Simulation summary

A neutral Si monovacancy (next to 3 Ge, 3 Mo, 2 Si and 2 W) in orthorhombic W$_{2}$MoGeSi$_{5}$ [Fmm2] (27-atom supercell) was studied in DFT (PBEsol), where its density of states within about 0.4 eV of the Fermi level equals 0.349 states/eV per atom.

Pd substituting for Ti (site 1 of 2) in ZrTi3O8 [Cmmm] (1 in 6) was studied in DFT (PBEsol), where its lattice constant a equals 6.588 Å, its lattice constant b equals 6.599 Å, its lattice constant c equals 6.056 Å, its mean distance from the doped site to its 6 nearest neighbours equals 1.996 Å and its change in volume per atom equals 0.331 %.

RuO2 [P42/mnm] was studied in DFT (PBEsol), where its volume equals 10.2 Å³ per atom. Experimentally, it has a volume of 10.45 Å³/atom (diffraction).

Within DFT (PBE), monoclinic scandium orthotantalate(001) [C2/m] (slab thickness = 6.5 Å) is found to have an electron affinity of 2.67 eV.

Sb substituting for Cd in a sheet of cadmium dichloride (with 14.3% antimony) was studied in r2SCAN meta-GGA, where its electron affinity equals 3.84 eV.

Within DFT (PBEsol), orthorhombic KNa$_{2}$Cl$_{3}$(010) [Immm] (slab thickness = 14.8 Å) is found to have a calculated band gap of 4.93 eV.

Within SCAN, Al substituting for Ti in a sheet of titanium disulphide (with 25% aluminum) (remark: doubtful) is found to have a density of states within about 0.4 eV of the Fermi level of 0.225 states/eV per atom.

Si substituting for In in monoclinic In$_{2}$AuSb$_{3}$ [Cm] (1/10 substitution) was studied in DFT (PBEsol), where its density of states within about 0.4 eV of the Fermi level equals 0.458 states/eV per atom.

Ag2ClBr [R-3m] was studied in DFT (PBEsol), where its lattice constant a equals 3.944 Å and its lattice constant c equals 19.14 Å.

rutile GeO2 [P42/mnm] was studied in r2SCAN meta-GGA, where its calculated band gap equals 1.74 eV. When it is measured, the band gap is 4.6 eV (rutile).

Within revPBE+D3(BJ), orthorhombic BeZn$_{2}$S$_{2}$Se [Imm2] (remark: doubtful: it includes the strain energy of another functional's geometry) is found to have an energy of formation of -0.84 eV per atom.

rhombohedral YScIn$_{2}$N$_{4}$ [R3m] was studied in DFT (PBEsol), where its energy of formation equals -0.90 eV per atom.

Within LDA (VWN), Hf substituting for Nb in orthorhombic TaNb$_{2}$CN$_{2}$ [Immm] (with 25% hafnium) is found to have a density of states within about 0.4 eV of the Fermi level of 0.378 states/eV per atom.

Ge substituting for P (next to 2 Al and 2 Ga) in monoclinic GaAlInP$_{2}$As [Cm] (1/12 substitution) was studied in r2SCAN meta-GGA, where its calculated widest gap near the Fermi level equals 1.377 eV and its calculated gap between filled and empty levels equals 0.000 eV.

B substituting for C (site 1 of 6) in trigonal MoSi$_{2}$C$_{3}$ [P3m1] (1/24 substitution) was studied in PET-MAD-S 1.6 (machine-learned potential), where its substitution energy equals 0.60 eV.

monoclinic Co$_{4}$NiCu [Cm] was studied in EAM (force field), where its transverse speed of sound in a polycrystal equals 2.754 km/s and its elastic Debye temperature equals 410.6 K.

A neutral Cu monovacancy (site 2 of 3) in trigonal PtCu$_{3}$Al$_{6}$ [P3m1] (30-atom supercell) was studied in rev-vdW-DF2, where its density of states within about 0.4 eV of the Fermi level equals 0.246 states/eV per atom.

Within HSE06@PBE, orthorhombic ordered K$_{0.5}$Na$_{0.5}$Ta$_{0.5}$Nb$_{0.5}$O$_{3}$ [Pmm2] is found to have a calculated band gap of 3.73 eV.

Within DFT (PBE), the (010) surface of Cs3OCl [Pnma] (9.0 Å film) is found to have an ionization potential of 2.28 eV.

Within PET-OMat-S+D3(BJ) (machine-learned potential), a sheet of rhombohedral CdPSe$_{3}$ [R$\bar{3}$] (1-layer slab) is found to have a cleavage energy of 0.30 J/m².

tetragonal Si$_{2}$GeC [P$\bar{4}$m2] was studied in vdW-DF-cx, where its density of states within about 0.4 eV of the Fermi level equals 0.186 states/eV per atom.

monoclinic ordered CdSe$_{0.2}$Te$_{0.8}$ [Cm] was studied in PBE0@PBE, where its calculated widest gap near the Fermi level equals 1.801 eV and its calculated gap between filled and empty levels equals 1.801 eV. Measurements on CdSe0.2Te0.8 (alloy, F-43m) find a band gap of 1.43 eV (photoluminescence).

Within DFT (PBEsol), the (0001) surface of MnFe2 [P-3m1] (7.1 Å film) (remark: doubtful) is found to have a surface energy of 3.07 J/m².

tetragonal ordered Hf$_{0.5}$Zr$_{0.5}$Si$_{0.5}$Ge$_{0.5}$O$_{4}$ [I$\bar{4}$] was studied in HSE06@PBE, where its calculated band gap equals 6.13 eV.